DFT results

PBEsol run on In₄TeSeS₂ (space group #6) finished: volume = 26.0 Å^3/atom
rigid-ion Morse (force field) run on silicon dioxide (space group #152), at 5 gigapascals finished: volume = 11.5 Å^3/atom [lab value: SiO2 (P3121) at ambient pressure: volume = 12.58 Å³/atom (diffraction)]
LDA run on V₄NbC₃ (space group #194), at 5 gigapascals finished: volume = 10.3 Å^3/atom
PBE run on Ti₂Hf₂CN₃ (space group #166), uniaxially strained by +3% along [0001] finished: volume = 11.1 Å^3/atom
r2SCAN run on stannite-type copper zinc tin sulfide, biaxial ε_∥ = +2.4%, (100) plane finished: volume = 20.1 Å^3/atom [lab value: unstrained Cu2ZnSnS4 (I-4): volume = 20.02 Å³/atom (293 K, diffraction)]
PBEsol run on Ta3CN2 (space group Amm2), +0.5% biaxial strain in the (010) plane finished: volume = 11.6 Å^3/atom
PBE+D3 run on InGaAsSb (space group #156) finished: volume = 29.6 Å^3/atom
PBEsol run on LuScSi2O7 (space group C2), at 2 GPa finished: volume = 11.9 Å^3/atom
revPBE run on SnPdNiAg (space group #156) finished: volume = 17.9 Å^3/atom
PET-MAD-S 1.6 (machine-learned potential) run on SnZr₂GeO₈ (space group #35) finished: volume = 11.7 Å^3/atom
PBE run on L12 Fe3Ni (space group Pm-3m), at 3 GPa finished: volume = 11.4 Å^3/atom
PET-OMat-S (machine-learned potential) run on Y3ScCu4 (space group Im-3m) finished: volume = 20.0 Å^3/atom
PBEsol run on zinc orthotellurate (space group #146) finished: volume = 10.8 Å^3/atom [lab value: Zn3TeO6 (C2/c): volume = 11.32 Å³/atom (293 K, diffraction)]
PET-OMat-S (machine-learned potential) run on rocksalt strontium telluride finished: volume = 38.0 Å^3/atom
PBEsol run on tetragonal perovskite potassium niobium oxide finished: volume = 12.8 Å^3/atom [lab value: volume = 12.98 Å³/atom (diffraction)]
SevenNet-0 (machine-learned potential) run on SnHfSi₂O₈ (space group #119) finished: volume = 11.1 Å^3/atom
LDA run on Cr₂SbBr₂I (space group #25) finished: volume = 25.1 Å^3/atom
revPBE run on ZrTi₂Pb₃O₉ (space group #123) finished: volume = 13.5 Å^3/atom
PBEsol run on copper gallium disulfide (space group #38) finished: volume = 18.4 Å^3/atom [lab value: CuGaS2 (I-42d): volume = 18.72 Å³/atom (diffraction)]
CHGNet 0.3.0 (machine-learned potential) run on ScTiLa₂O₆ (space group #123) finished: volume = 13.0 Å^3/atom
r2SCAN run on ordered W₀.₂₅Mo₀.₇₅N (space group #10) finished: volume = 10.0 Å^3/atom
PBEsol run on AlGaAsSb (space group #160) finished: volume = 25.9 Å^3/atom
PET-OMat-S (machine-learned potential) run on ordered TiGa₀.₅Al₀.₅ (space group #65), biaxial ε_∥ = -1.5%, (100) plane finished: volume = 15.7 Å^3/atom
PBEsol run on ordered Cd₀.₅Hg₀.₅Te (space group #156) finished: volume = 34.2 Å^3/atom